First-principles data

At the r2SCAN level, CoCd2 [Fddd] shows a formation energy per atom of 0.18 eV atom⁻¹.
At the PBEsol level, CuIn3 [Pm-3m] shows a formation energy per atom of 0.17 eV atom⁻¹.
At the HSE12s level, BaZnSb2 [P4/nmm] (+1.6% biaxial strain in the (001) plane) shows a volume per atom of 31.0 Å^3/atom.
According to rev-vdW-DF2, AgSbO2 [Pma2] has a volume per atom of 15.7 Å^3/atom.
According to HSE06+D3(BJ), WS2 [R-3m] has a density of electronic states g(E) within roughly 0.2 eV on either side of the Fermi level of 0.224 states/eV per atom, a mean carrier speed at the Fermi energy of 6.260 10⁵ m/s, a polycrystalline shear modulus in the Voigt-Reuss-Hill approximation of 60.92 GPa, a VRH-averaged elastic modulus E of 137.4 GPa, a stiffness matrix element C11 of 214.3 GPa and a stiffness matrix element C12 of -10.00 GPa. When WS2 (P63/mmc) is measured, the Young's modulus is 302.4 GPa (monolayer).
At the PET-OMAD-S (machine-learned potential) level, Sr2AgPd3Al4 [P-4m2] shows a stiffness matrix element C44 of 26.08 GPa, a VRH Poisson's ratio of 0.385, an isotropic aggregate V_P of 4.209 km s⁻¹, a transverse acoustic velocity v_T in polycrystalline form of 1.820 km s⁻¹ and an elastic-constant Debye temperature T_D of 225.5 K.
At the PBEsol level, Ba3PSb [Pmmn] shows a strong-absorption edge at α = 10 × 10⁴ cm⁻¹ of 1.469 eV, a reflectance at 589 nm of 40.22 %, a 589 nm refractive index of 3.493, an imaginary part of the refractive index at 589 nm of 1.785, a 193 nm refractive index of 0.970 and an imaginary part of the refractive index at 193 nm of 1.693.
According to r2SCAN, In4NAs2Sb [P-4m2] has a volume per atom of 26.1 Å^3/atom.
According to rSCAN, SrMgAl4 [P6/mmm] (on the lattice of SrMgGa4) has a density of electronic states g(E) within roughly 0.2 eV on either side of the Fermi level of 0.362 states/eV per atom.
According to PET-OMat-S (machine-learned potential), Co2SbO6 [P-31m] has a volume per atom of 9.7 Å^3/atom.
According to PBEsol+DMFT, Sc6ZrTiO2 [Cm] (on the lattice of Sc6HfZrO2) has a largest lasting magnetic moment of any d shell in the paramagnetic regime of 0.541 μ_B, a largest unscreened (instantaneous) d-shell local moment of 1.769 μ_B and a quasiparticle mass enhancement 1/Z of 1.115.
According to r2SCAN+D3(BJ)-ATM, Y4SeS2 [R-3m] has a density of electronic states g(E) within roughly 0.2 eV on either side of the Fermi level of 0.485 states/eV per atom.
According to r2SCAN, CaTiH4 [R-3m] (on the lattice of SrTiH4) has a compression modulus of 49 GPa.
At the B1WC level, ordered Sn0.5Si6.5Pb [P-42m] shows a calculated bandgap of 0.18 eV.
According to r2SCAN, V2AuAl [I4/mmm] (remark: doubtful) has a mean carrier speed at the Fermi energy of 3.639 10⁵ m/s.
According to PET-OMat-S (machine-learned potential), Cr4TiC5 [R-3m] has a minimum optical phonon frequency ω_min at the Γ point (imaginary modes negative) of 91.20 cm⁻¹.
At the vdW-DF-cx level, Sr2Mg2SiGe [P21/m] shows a density of electronic states g(E) within roughly 0.4 eV on either side of the Fermi level of 0.145 states/eV per atom.
At the SevenNet-l3i5+D3(BJ) (machine-learned potential) level, C6H10O6 [C2] (remark: doubtful: it relaxed to a cell whose proportions differ from the given one's by over 8%) shows a volume per atom of 8.6 Å^3/atom. In the lab, it shows a volume of 9.23 Å³/atom (296 K, diffraction).
At the M08-HX level, KIBr2 [P63/mmc] shows a calculated minimum direct energy gap of 5.479 eV.
At the r2SCAN level, Ni2CoAl3 [P4/mmm] (on the lattice of Pt2CoAl3) shows a compression modulus of 93 GPa.
According to PBEsol, CsLuCdTe3 [Cmcm] has a reciprocal of the direction-averaged inverse hole effective mass of 0.313 m_0.
At the r2SCAN level, ordered Ta0.3Nb0.7 [C2/m] (+1% biaxial strain in the (010) plane) shows a d_max from Ta to its first coordination shell of 2.913 Å and a strain component in the direction normal to (010) of -1.235 %.
According to r2SCAN+D4, C14H12O8S4 [P-1] (+0.5% uniaxial strain along [001]) has a calculated bandgap of 0.92 eV.
At the PBEsol level, GaB2NAs2 [P3m1] shows a compression modulus of 142 GPa.
According to PBEsol, HfIrCuIn [F-43m] has a compression modulus of 178 GPa.
According to SCAN+rVV10, C34H24Te2 [C2/c] has a conduction-band effective mass of 1.26 m_0.
At the HSE06 level, MgCdZn4O6 [P3] (-1.5% biaxial strain in the (0001) plane) shows a volume per atom of 12.4 Å^3/atom.
At the AM05 level, Ir2HgGa [P42/mmc] shows a density of electronic states g(E) within roughly 0.4 eV on either side of the Fermi level of 0.508 states/eV per atom.
At the PBEsol level, Ru2In3Pb [Pmna] shows a compression modulus of 106 GPa.
At the PET-OMat-S+D3(BJ) (machine-learned potential) level, Zn6TeS5 [P31m] shows a polycrystalline shear modulus in the Voigt-Reuss-Hill approximation of 29.15 GPa, a VRH-averaged elastic modulus E of 76.73 GPa, a stiffness matrix element C11 of 110.6 GPa, a stiffness matrix element C12 of 53.93 GPa, a stiffness matrix element C13 of 40.14 GPa and a stiffness matrix element C33 of 136.3 GPa.
According to PBEsol, Sc4Pt3Zn [P4/mmm] (+1.6% biaxial strain in the (001) plane, other dimensions held) has a density of electronic states g(E) within roughly 0.2 eV on either side of the Fermi level of 0.577 states/eV per atom and a mean in-plane normal stress in the tension-positive convention of 4.251 GPa.
According to HSE06, Ta2Re2STe7 [P3m1] (on the lattice of V2Re2STe7) has a calculated bandgap of 0.00 eV.